In experiments on La2O2Te (I4/mmm), a = 4.119, c = 13.085 Å (powder X-ray diffraction). At the RPBE level, lanthanum oxytelluride (I4/mmm, #139) shows a lattice parameter a of 4.175 angstrom and a c-axis length of 13.382 angstrom.
According to HSE06+D3, YCu2 (Imma) has an orientation-averaged shear modulus G of 20.3 GPa, an E (polycrystalline average) of 56.9 GPa, an aggregate Poisson's ratio of 0.398, a stiffness matrix element C11 of 150 GPa, a stiffness matrix element C12 of 54.9 GPa and a stiffness matrix element C13 of 86.9 GPa.